YSc2AlN4 in Cm, +0.75% biaxial strain in the (100) plane / PBEsol / calculated minimum direct energy gap: 1.236 eV
cubic perovskite caesium magnesium fluoride, uniaxial strain ∥ [111]: +3% / WC / calculated minimum direct energy gap: 6.702 eV
Lu2ZnS4 in Fd-3m, no. 227 / HSE06@PBE / calculated minimum direct energy gap: 1.653 eV [expt.: Lu2ZnS4 (olivine type, Pnma): band gap = 3.7 eV]
ditantalum pentoxide (Ta2O5) in Pmmn, no. 59 / r²SCAN+rVV10 / calculated minimum direct energy gap: 3.467 eV [expt.: Ta2O5 (Amm2): band gap = 4.0 eV (powder, diffuse reflectance)]
WMoSTe3 in P3m1, no. 156, under biaxial strain of -1% in the (0001) plane / PBE / calculated minimum direct energy gap: 0.451 eV
dialuminum triselenide (Al2Se3) in R-3c, no. 167 / HSE06@PBE / calculated minimum direct energy gap: 2.295 eV [expt.: Al2Se3 (defect wurtzite, P63mc): band gap = 3.1 eV (300 K)]
germanium(II) sulfide (GeS) in Cmcm, no. 63, constrained to the GeSe lattice / GLLB-SC / calculated minimum direct energy gap: 2.122 eV [expt.: unstrained GeS (Pnma): smallest direct gap = 1.6 eV (single crystal, room-temperature absorption)]
Al4Sb3As in P-43m, no. 215, constrained to the Ga4Sb3As lattice / PBE / calculated minimum direct energy gap: 0.875 eV
Ga4Al2P3As3 in P3m1, no. 156 / HSE06@PBE / calculated minimum direct energy gap: 1.602 eV
Mg2SSe in R-3m, no. 166 / LDA / calculated minimum direct energy gap: 2.583 eV
GaInAs2 in P-4m2, no. 115, constrained to the GaInP2 lattice / PBEsol / calculated minimum direct energy gap: 0.480 eV [expt.: unstrained Ga0.5In0.5As (alloy, F-43m): band gap = 0.75 eV]
SnBrI in P3m1 / GW (G₀W₀@LDA) / calculated minimum direct energy gap: 2.802 eV
Cd3Zn2S5 in R3m, no. 160 / PBE+U / calculated minimum direct energy gap: 1.300 eV
Ga5AlN6 in R3, no. 146, uniaxial strain ∥ [0001]: +1% / GW (G₀W₀@PBEsol) / calculated minimum direct energy gap: 3.465 eV
LiBr in Fm-3m, on the lattice of LiCl / SCAN / calculated minimum direct energy gap: 6.945 eV [expt.: unstrained LiBr (rock salt, Fm-3m): band gap = 7.6 eV (mostly low-temperature values)]
delafossite-type copper tantalum nitride, under biaxial strain of -1.6% in the (10-10) plane / RPBE+U / calculated minimum direct energy gap: 1.272 eV